First-principles data

| Compound | Space group | System | Functional | Remark | Highest phonon wavenumber at q = 0 (without LO–TO splitting) [cm⁻¹] | expt. |
|---|---|---|---|---|---|---|
| cubic FeRuZrSc | F-43m, #216 | biaxially strained by -2.25% in the (001) plane | r²SCAN | without LO-TO splitting | 284 | - |
| rhombohedral ScFClI | R3m, #160 | - | SevenNet-l3i5+D3(BJ) (machine-learned potential) | without LO-TO splitting | 314 | - |
| tetragonal Ag2ScSi2 | I4/mmm, #139 | - | HSE06 | without LO-TO splitting | 542 | - |
| rhombohedral SnK2GeBr6 | R3, #146 | - | MACE-MPA-0+D3(BJ) (machine-learned potential) | without LO-TO splitting | 170 | - |
| hexagonal ZnLuMg | P-62m, #189 | - | PET-OMat-S (machine-learned potential) | without LO-TO splitting | 266 | - |
| trigonal VMgCaI6 | P312, #149 | biaxially strained by +2% in the (0001) plane | HSE06+D3 | without LO-TO splitting | 217 | - |
| hexagonal BeCsAs | P-6m2, #187 | - | PBEsol | without LO-TO splitting | 523 | - |
| zinc-blende SiGe | - | +2.4% strain applied along the [001] axis | GFN1-xTB (tight binding) | without LO-TO splitting | 328 | Si0.5Ge0.5 (diamond-type random alloy, Fd-3m): highest zone-centre phonon = 490 cm⁻¹ (film, 300 K, Raman scattering) |
| cubic BiBa3O | Pm-3m, #221 | - | r²SCAN | without LO-TO splitting | 207 | - |
| orthorhombic Sr3BaAsGe3 | Pmm2, #25 | - | PBEsol | without LO-TO splitting | 188 | - |
| orthorhombic Sr2Ta2O7 (strontium pyrotantalate) | Cmcm, #63 | pressure: 20 GPa | r²SCAN | without LO-TO splitting | 986 | - |
| cubic PdTe2 (palladium ditelluride) | Pa-3, #205 | - | PET-OMAD-S (machine-learned potential) | without LO-TO splitting | 170 | - |